DFT results

Al₄InP₅ (space group R3m) | DFT-PBE | directional harmonic mean hole mass ⟨1/m_h*⟩⁻¹ 0.370 m_0 | shear modulus (VRH average) 43.09 GPa | Young's modulus (Voigt–Reuss–Hill average) 109.0 GPa | elastic stiffness coefficient c11 142.6 GPa | elastic stiffness coefficient c12 48.59 GPa
CaPbZr2O6 (space group Pmm2) | DFT-PBEsol | directional harmonic mean hole mass ⟨1/m_h*⟩⁻¹ 1.143 m_0
MgO₆Sn₂Zn (space group R3), biaxial ε_∥ = -1.5%, (0001) plane | DFT-PBE | directional harmonic mean hole mass ⟨1/m_h*⟩⁻¹ 2.025 m_0
InScZnO4 (space group R3m) | DFT-PBEsol | directional harmonic mean hole mass ⟨1/m_h*⟩⁻¹ 1.915 m_0
Ca₂NbO₆Sc (space group I4/m) | DFT-PBE (remark: doubtful) | directional harmonic mean hole mass ⟨1/m_h*⟩⁻¹ 0.826 m_0
GeN₄Si₂ (space group Pm), under uniaxial strain of +0.5% in the [100] direction | DFT-PBE | directional harmonic mean hole mass ⟨1/m_h*⟩⁻¹ 1.219 m_0 | E_strain 0.220 meV atom⁻¹ | stress along the uniaxial loading direction (positive for tension) 1.351 GPa
SSe₂Zn₃ (space group Cmc2₁), biaxial ε_∥ = -4.5%, (100) plane | GLLB-SC | directional harmonic mean hole mass ⟨1/m_h*⟩⁻¹ 0.379 m_0
double perovskite BiCl₆Cs₂Cu, pressure: 8 GPa | optB88-vdW | directional harmonic mean hole mass ⟨1/m_h*⟩⁻¹ 0.357 m_0
W3MoS8 (space group Imm2), +1.6% biaxial strain in the (010) plane, other dimensions held | PBE+D3(BJ) | directional harmonic mean hole mass ⟨1/m_h*⟩⁻¹ 0.628 m_0 | E_strain 7.746 meV atom⁻¹ | half-trace of the in-plane stress tensor (compression negative) 4.519 GPa
GeS, sheet | WC (remark: doubtful) | directional harmonic mean hole mass ⟨1/m_h*⟩⁻¹ 0.366 m_0
BaCaHf₂O₆ (space group Pm) | DFT-PBEsol (remark: doubtful) | directional harmonic mean hole mass ⟨1/m_h*⟩⁻¹ 1.701 m_0
HfO₈Zr₃ (space group Cmmm) | DFT-PBE | directional harmonic mean hole mass ⟨1/m_h*⟩⁻¹ 2.036 m_0
Mo₂SeTe₇W₂ (space group P3m1) | DFT-PBE | directional harmonic mean hole mass ⟨1/m_h*⟩⁻¹ 1.368 m_0
K₂MnS₂ (space group Ibam), under uniaxial strain of +1.6% in the [100] direction | DFT (LDA) | directional harmonic mean hole mass ⟨1/m_h*⟩⁻¹ 0.842 m_0 | maximum local spin moment 4.541 μB [expt.: unstrained K2MnS2 (orthorhombic K2MnS2 type, Ibam): ordered moment 2.279 μB (single crystal, for Mn, 4 K, single-crystal neutron diffraction)]
Li2TaNbO6 (space group C2/m), +1.2% uniaxial strain along [100] | DFT-PBEsol (remark: doubtful) | directional harmonic mean hole mass ⟨1/m_h*⟩⁻¹ 1.536 m_0
AlCu₂InTe₄ (space group I4̄), under uniaxial strain of -2.4% in the [110] direction | DFT-PBEsol | directional harmonic mean hole mass ⟨1/m_h*⟩⁻¹ 0.139 m_0 | E_strain 3.417 meV atom⁻¹ | stress along the uniaxial loading direction (positive for tension) -1.586 GPa
Bi₂SeTe₂ (space group R3m), under uniaxial strain of +1.6% in the [11̄00] direction | GLLB-SC | directional harmonic mean hole mass ⟨1/m_h*⟩⁻¹ 0.119 m_0
MgSe₂Zn (space group P3m1) | DFT-PBE | directional harmonic mean hole mass ⟨1/m_h*⟩⁻¹ 0.347 m_0 | shear modulus (VRH average) 19.51 GPa | Young's modulus (Voigt–Reuss–Hill average) 51.75 GPa | elastic stiffness coefficient c11 77.21 GPa | elastic stiffness coefficient c12 38.39 GPa
O₈SiSn₃ (space group Cmmm), biaxial ε_∥ = +2%, (100) plane | GLLB-SC | directional harmonic mean hole mass ⟨1/m_h*⟩⁻¹ 1.767 m_0
GeO₈SiZn₄ (space group I4̄), under uniaxial strain of +2% in the [110] direction | DFT-PBE (remark: doubtful) | directional harmonic mean hole mass ⟨1/m_h*⟩⁻¹ 3.336 m_0
SrPbTi2O6 (space group I4mm) | DFT-PBE (remark: doubtful) | directional harmonic mean hole mass ⟨1/m_h*⟩⁻¹ 0.937 m_0
WMoO6 (space group Cmm2), at 3 GPa | DFT-PBE (remark: doubtful) | directional harmonic mean hole mass ⟨1/m_h*⟩⁻¹ 1.704 m_0
S₃SeZr₂ (space group P3m1) | DFT (LDA) (remark: doubtful: the gap is so narrow that the bands may be inverted) | directional harmonic mean hole mass ⟨1/m_h*⟩⁻¹ 0.268 m_0
In₃NaP₄Sr (space group P4̄3m) | PBE+D3(BJ) | directional harmonic mean hole mass ⟨1/m_h*⟩⁻¹ 0.164 m_0